First-principles data

GGA-PBEsol gives Cd substituting for Ge in α-quartz GeO2 [P3121] (11.1% Cd) a M_tot per cell of 2 μB and a largest atomic spin magnetic moment of 0.462 μB.

HSE12s predicts that a (001) film of MgCd4O5 (about 9 Å thick, with Ca for the outermost Cd) has an ionisation energy of 4.95 eV.

PET-MAD-S 1.6 (machine-learned potential) predicts that tetragonal NaPoSe2 [I4_1/amd] has an isotropic shear modulus μ (Hill approximation) of 20.58 GPa, an aggregate Young's modulus Y (VRH) of 52.91 GPa, an elastic modulus C11 of 104.3 GPa, an elastic modulus C12 of 21.05 GPa, an elastic modulus C13 of 12.36 GPa and an elastic modulus C33 of 75.84 GPa.

MS1 predicts that the (11-20) surface of Pb2CdSeTe2 [P3m1] (8.7 Å film) has an EA of 3.85 eV.

mTASK predicts that a neutral palladium interstitial in rhombohedral In4Pd3Pt [R3] (32-atom cell) has a density of states within about 0.4 eV of the Fermi energy of 0.259 states/eV per atom.

GGA-PBEsol gives a (10-10) thin film of Al6Cu3Sr2 (about 13 Å thick (on the ordered crystal's own axes)) a WF of 3.06 eV.

r²SCAN gives the neutral magnesium vacancy in tetragonal Ir2MgO6 [P4_2/mnm] (36-atom cell) an average outward movement of the atoms coordinating the defect site of 0.088 Å and a maximum atomic displacement in the host lattice of 0.123 Å.

GGA-PBEsol predicts that cubic Mn2TaSi [Fm-3m] has a unit cell dimension a of 5.808 Å.

GGA-PBEsol gives the (100) surface of Ta3Mo8 [C2/m] (11.3 Å film) a WF of 3.79 eV.

HSE06+D3(BJ) predicts that substitutional silver on the selenium site in beta-GaSe (1 in 16) has a calculated electronic gap between occupied and empty levels of 0.000 eV.

r²SCAN predicts that the (100) orthorhombic BiCuSF2 surface [Cmcm] (7.7 Å film) has an EA of 3.41 eV.

SevenNet-l3i5+D3(BJ) (machine-learned potential) predicts that monoclinic CdV2Br6 [C2/m] (remark: not the ground state) has a ΔE_f of -1.02 eV/atom.

BLYP predicts that the (100) tetragonal FeLaCN surface [P4/nmm] (7.2 Å film) has a WF of 2.12 eV.

GGA-PBEsol predicts that neutral magnesium on the selenium site (next to 1 Mg and 3 Sc) in rhombohedral Sc4YMgSe8 [R3m] (28-atom cell, from the pure elements) has a defect formation energy of 3.89 eV.

HSE06+D3 predicts that substitutional arsenic on the antimony site in tetradymite-type Sb2SeTe2 [R-3m] (3.85% As) (remark: doubtful: the k-mesh, or the interpolation on it, may be too coarse) has a calculated largest spacing between adjacent energy levels near the Fermi level of 0.341 eV and a calculated electronic gap between occupied and empty levels of 0.341 eV. Measurements on undoped Sb2SeTe2 (R-3m) find a band gap of 0.34 eV (296 K, optical transmission).

GGA-PBEsol gives ScCoH3 [Cmcm] a density of states within about 0.2 eV of the Fermi energy of 0.234 states/eV per atom, an isotropic shear modulus μ (Hill approximation) of 76.91 GPa, an aggregate Young's modulus Y (VRH) of 193.0 GPa, a VRH Poisson's ratio of 0.254, a longitudinal sound speed in the polycrystalline material of 7.016 km s⁻¹ and a speed of sound (shear waves, polycrystal) of 4.027 km s⁻¹.

SG4 predicts that the (001) surface of Sr2SnS3 [C2/c] (4.0 Å film) (remark: doubtful: it includes the strain energy of another functional's geometry) has a surface energy per unit area of 0.57 J/m².

SevenNet-l3i5 (machine-learned potential) predicts that the (11-20) surface of CdZn2S2Te [P3m1] (6.1 Å film) has a surface energy per unit area of 0.27 J/m².

GGA-PBEsol predicts that monoclinic Al9MoNb2 [C2/m] (remark: doubtful: a reported test of magnetic order or of stability may not show what is said of it) has a density of states within about 0.4 eV of the Fermi energy of 0.274 states/eV per atom and a largest atomic spin magnetic moment of 0.305 μB.

HISS predicts that Zr3Pd5 [P4/mmm] has a density of states within about 0.4 eV of the Fermi energy of 0.405 states/eV per atom.

HISS gives the (100) orthorhombic PdPt2Ta surface [Pmmn] (13.6 Å film) (remark: doubtful: it includes the strain energy of another functional's geometry) a surface energy per unit area of 2.10 J/m².

DFT-LDA gives neutral sulfur on the selenium site (next to 2 Cu and 2 In) in monoclinic InCu2Se2S [Cc] (36-atom cell, from the pure elements) (remark: doubtful: it includes the strain energy of another functional's geometry) a defect formation energy of -0.26 eV.

rSCAN gives the (100) surface of Zn3SSeTe [Imm2] (8.1 Å film) an EA of 3.62 eV.

GGA-PBEsol predicts that SrHSBr [P63mc] has a ΔE_f of -1.45 eV/atom.